Calculated properties

When Cr<sub>2</sub>FeSe<sub>4</sub> [C2/m, monoclinic] is calculated with DFT (r2SCAN), the volume is 19.6 Å³/atom.
When Ga<sub>2</sub>TeS<sub>2</sub> [I4<sub>1</sub>md, tetragonal] is calculated with r2SCAN+rVV10, the volume is 25.4 Å³/atom.
When Sr4Mn3O9 [Cm] is calculated with r2SCAN+U, the volume is 13.2 Å³/atom.
We ran DFT-PBE on LaSeI [P2<sub>1</sub>/c, monoclinic] and found that its volume is 35.5 Å³/atom.
We ran r2SCAN+U on V<sub>3</sub>MgO<sub>4</sub> [C2/m, monoclinic] and found that its volume is 9.9 Å³/atom.
When Al<sub>8</sub>Sc<sub>3</sub>Y [P-4m2, tetragonal] is calculated with DFT-PBE, the volume is 18.8 Å³/atom.
We ran DFT-PBE on Re2SbO6 [C2/c] and found that its volume is 12.4 Å³/atom.
We ran r2SCAN+rVV10 on HgBeCrF4 [P42/mmc] and found that its volume is 18.2 Å³/atom.
We ran HSEsol on matlockite-type BaIF and found that its volume is 28.0 Å³/atom. In experiments on it, the volume is 28.74 Å³/atom (diffraction).
We ran hybrid DFT (HSE06) on CoLa<sub>4</sub>LiO<sub>8</sub> [C2/m, monoclinic] and found that its volume is 12.8 Å³/atom.
We ran hybrid DFT (HSE06) on Dion–Jacobson layered perovskite Nb<sub>3</sub>Ba<sub>2</sub>CsO<sub>10</sub> and found that its volume is 15.6 Å³/atom. Experiment gives it a volume of 15.40 Å³/atom (diffraction).
We ran r2SCAN+U on Ba2Fe4Cr2O11 [C2] and found that its volume is 14.1 Å³/atom.
We ran DFT (r2SCAN) on Li2MgZrO4 [I-4m2] and found that its volume is 9.9 Å³/atom.
We ran DFT (r2SCAN) on FeSc<sub>2</sub> [I4/mmm, tetragonal] and found that its volume is 18.6 Å³/atom.
When CsAgF3 perovskite [I4/mcm] is calculated with DFT-PBE, the volume is 19.0 Å³/atom. Measurements on CsAgF3 (I4/mcm) find a volume of 17.94 Å³/atom (diffraction).
When Pb<sub>2</sub>SrBa<sub>2</sub>O<sub>7</sub> [Pca2<sub>1</sub>, orthorhombic] is calculated with DFT (r2SCAN), the volume is 16.5 Å³/atom.
When TiVF8 [P4/mmm] is calculated with r2SCANh, the volume is 12.2 Å³/atom.
We ran DFT (r2SCAN) on LiCaBe2Si2 [P-3m1] and found that its volume is 15.4 Å³/atom.
We ran DFT (r2SCAN) on ZnEu<sub>2</sub>H<sub>4</sub>Cl<sub>2</sub> [P3, trigonal] and found that its volume is 17.5 Å³/atom.
We ran PBE+U on Ni<sub>7</sub>O<sub>8</sub> [C2/m, monoclinic] and found that its volume is 10.1 Å³/atom.
We ran r2SCAN+rVV10 on HgKSb [P6<sub>3</sub>/mmc, hexagonal] and found that its volume is 33.4 Å³/atom.
We ran DFT (r2SCAN) on pyrite FeS2 [Pa-3] and found that its volume is 13.1 Å³/atom. Experimentally, it has a volume of 13.24 Å³/atom (diffraction).
When Fe<sub>4</sub>Hf<sub>3</sub>Si<sub>4</sub> [Immm, orthorhombic] is calculated with DFT-PBE, the volume is 14.2 Å³/atom.
When BaSi<sub>2</sub>O<sub>2</sub>N<sub>2</sub> [Pbcn, orthorhombic] is calculated with r2SCAN+rVV10, the volume is 13.1 Å³/atom. As measured, it has a volume of 13.27 Å³/atom (diffraction).